First-principles data

According to r²SCANh, CuCd(SeO3)2 [P21/c] (at the r2SCAN geometry) has a computed Eg^dir of 3.25 eV.
As measured, NaH3Se2O6 (P21/c) has an optical gap of 4.95 eV (α, single crystal, 293 K, optical absorption edge). According to G₀W₀@r²SCAN, NaH3Se2O6 [P21/c] (on the r2SCAN structure) has a computed Eg^dir of 7.48 eV.
In experiments on NaNbO3 (Pbcm), the smallest direct gap is 4.45 eV (295 K, spectroscopic ellipsometry). At the BLYP level, P-phase NaNbO3 [Pbcm] shows a computed Eg^dir of 2.49 eV.
According to B3LYP, Na2CdSnS4 [C2] has a computed Eg^dir of 3.19 eV.
At the G₀W₀@HSE06 level, Rb2AgVS4 [Fddd] (r2SCAN+rVV10 optimized structure) shows a computed Eg^dir of 3.07 eV.
At the mBJ level, LiZnP [F-43m] (at the r2SCAN geometry) shows a computed Eg^dir of 2.68 eV.
According to vdW-DF3-opt2, K2Sn2S5 [C2/c] has a computed Eg^dir of 1.62 eV.
At the BEEF-vdW level, delafossite CuFeO2 shows a computed Eg^dir of 0.42 eV.
As measured, CdSc2S4 (Fd-3m) has a band gap of 2.3 eV (spinel). According to r²SCAN0, CdSc2S4 [Fd-3m] has a computed Eg^dir of 2.93 eV.
According to HSEsol, Magnéli phase Ti4O7 has a computed Eg^dir of 1.37 eV.
Experiment gives LiGaO2 (Pna21) a band gap of 5.6 eV (orthorhombic). At the HSE06+D3 level, β-LiGaO2 shows a computed Eg^dir of 5.20 eV.
As measured, Cs2Hg3S4 (Ibam) has a band gap of 2.81 eV (direct). According to r²SCAN+rVV10, corrected for spin-orbit coupling, Cs2Hg3S4 [Ibam] has a computed Eg^dir of 2.25 eV.